Calculations on Re on the Nb site in Nb$_3$Al$_2$C (space group P4$_1$32) (1 of 12 replaced) with r2SCAN meta-GGA yield a lattice parameter a of 7.061 angstrom, an average distance from the impurity site to the 2 nearest atoms of 2.144 angstrom and a ΔV/V (per-atom volumes) of -1.448 %.
Calculations on Na on the Ca site in LiCa$_3$SbO$_6$ (space group R$\bar{3}$c) (1 of 12 replaced) with HSE06 hybrid DFT (remark: doubtful: it includes the strain energy of another functional's geometry) yield a ΔE$_{sub}$ of 5.6 eV.
With DFT (PBEsol), we obtain for ZrNiGe half-Heusler a lowest optical phonon frequency at Γ (imaginary shown as negative) of 217.6 cm-1.
With r2SCAN+SOC, we obtain for Au$_3$CuIn (space group Pmmn) a ΔH$_f$ of -0.1 eV/atom.
With PET-OMat-S (machine-learned potential), we obtain for ordered Mg$_{0.75}$Zn$_{0.25}$CN$_2$ (space group C2) an average volume per atom of 14 A^3/atom.
With HISS, we obtain for a neutral V vacancy in Ta5VC3 (space group P3m1) (36-atom cell) a density of electronic states g(E) within roughly 0.4 eV on either side of the Fermi level of 0.209 states/eV per atom.
With DFT (PBEsol), we obtain for the (100) surface of RuAl2 (space group Fddd) (8.2 Å film) a surface energy γ of 2.6 J m⁻².
Calculations on bismuth oxyselenide (Bi$_2$O$_2$Se) (space group I4/mmm) with rev-vdW-DF2 yield a computed largest energy gap near the Fermi level of 0.428 eV and a computed highest occupied to lowest unoccupied eigenvalue gap of 0.428 eV.
Calculations on Sb on the S site (next to 1 S) in BaPd$_2$S$_4$ (space group P2$_1$/m) (1 of 16 replaced) with GAM yield a computed highest occupied to lowest unoccupied eigenvalue gap of 0.000 eV.
With HISS, we obtain for Ti$_4$CrAlN$_2$ (space group P$\bar{6}$m2) a computed VBM–CBM gap of 0.0 eV.
With r2SCAN meta-GGA, we obtain for the (100) facet of Zr$_2$Sb (space group I4/mmm) (d$_{slab}$ = 10.2 Å) a vacuum work function of 3.6 eV.
With DFT-LDA, we obtain for the (001) surface of Rb4KI5 (space group I4/mmm) (18.1 Å film) an E$_{vac}$ − E$_{VBM}$ of 5.8 eV.
With r2SCAN meta-GGA, we obtain for ZrNi$_3$Ge$_2$ (space group P6$_3$/mmc) a density of electronic states g(E) within roughly 0.4 eV on either side of the Fermi level of 0.598 states/eV per atom.
Calculations on the (001) surface of α-cristobalite BeF2 (space group P41212) (6.6 Å film) with HSE12 yield an E$_{vac}$ − E$_{VBM}$ of 11.5 eV.
With PBEsol+DMFT, we obtain for the (001) facet of FeRh$_2$Al$_8$ (space group Immm) (d$_{slab}$ = 16.0 Å) (remark: not the ground state) a computed VBM–CBM gap of 0.0 eV.
With r2SCAN meta-GGA, we obtain for Sr substituting for Nb in A15 Nb3Sn (space group Pm-3n) (1 in 24) a ΔE$_{sub}$ of 3.0 eV.
With r2SCAN meta-GGA, we obtain for Sn on the Bi site in La$_2$BiO$_2$ (space group I4/mmm) (1 of 5 replaced) a ΔE$_{sub}$ of 0.8 eV.
Calculations on Bi$_2$SeO$_6$ (space group Ccce) with r2SCAN+D3(BJ)-ATM yield an effective mass of electrons of 0.48 m_e.
With r2SCAN+D3(BJ), we obtain for SnZnSe2 (space group P63mc) an effective mass of electrons of 0.40 m_e.
Calculations on Nb5Se4 (space group I4/m) with HSEsol yield a computed VBM–CBM gap of 0.0 eV. In the lab, it shows a band gap of 0 eV (a metal, no gap).
Calculations on Si on the Ti site in delta′-dititanium nitride (with 2.78% silicon) with r2SCAN meta-GGA yield a density of electronic states g(E) within roughly 0.4 eV on either side of the Fermi level of 0.467 states/eV per atom.
Calculations on MgCu$_4$Bi (space group F$\bar{4}$3m) with r2SCAN meta-GGA (remark: doubtful) yield a density of electronic states g(E) within roughly 0.4 eV on either side of the Fermi level of 0.327 states/eV per atom.
Calculations on Ta$_4$Nb$_4$CN$_3$ (space group P3m1) with HSE12s yield a density of electronic states g(E) within roughly 0.4 eV on either side of the Fermi level of 0.351 states/eV per atom.
Calculations on the neutral Mg vacancy (site 2 of 2) in Mg$_4$Ta$_3$TiN$_8$ (space group R$\bar{3}$m) (32 atoms per supercell) with DFT (PBEsol) yield a density of electronic states g(E) within roughly 0.4 eV on either side of the Fermi level of 0.251 states/eV per atom.
With BEEF-vdW, we obtain for a neutral Cs vacancy in Cs2AuBi (space group Cmcm) (32-atom cell) (remark: doubtful: the moment doesn't fit the electron count, so bands are partly filled on this k-mesh) a computed largest energy gap near the Fermi level of 0.828 eV and a computed highest occupied to lowest unoccupied eigenvalue gap of 0.000 eV.
With r2SCAN meta-GGA, we obtain for Al substituting for Mo (site 2 of 2) in beta′-MoO3 (space group P21/c) (1 in 8) a total magnetization of the cell of 3 μ_B and a largest atomic spin magnetic moment of 0.885 μ_B.
Calculations on the neutral Ti vacancy (site 4 of 5) in Ti$_5$NbC$_2$N$_4$ (space group P3m1) (48 atoms per supercell) with DFT (PBEsol) yield a density of electronic states g(E) within roughly 0.4 eV on either side of the Fermi level of 0.301 states/eV per atom.
Calculations on the neutral Te vacancy in ordered GaTe$_{0.25}$Se$_{0.75}$ (space group Pmn2$_1$) (32 atoms per supercell) with rVV10 yield a mean outward relaxation of the nearest neighbours around the defect of -0.183 angstrom and a largest displacement magnitude among host-lattice atoms of 0.503 angstrom.
With DFT (PBEsol), we obtain for the (100) facet of HfPtZn (space group Cmcm) (d$_{slab}$ = 8.6 Å) (remark: doubtful) a density of electronic states g(E) within roughly 0.2 eV on either side of the Fermi level of 0.628 states/eV per atom.
With r2SCAN meta-GGA, we obtain for the neutral Au vacancy in AgAuS$_2$ (space group P2$_1$/c) (32 atoms per supercell, pure elements as reference) a formation enthalpy of 2.3 eV.
Calculations on the (001) facet of TiCoAl (space group Cmcm) (d$_{slab}$ = 4.0 Å) with mBEEF yield a vacuum work function of 4.2 eV.
With vdW-DF-cx, we obtain for iridium oxide (IrO$_2$) (space group P4$_2$/mnm) a density of electronic states g(E) within roughly 0.4 eV on either side of the Fermi level of 0.473 states/eV per atom.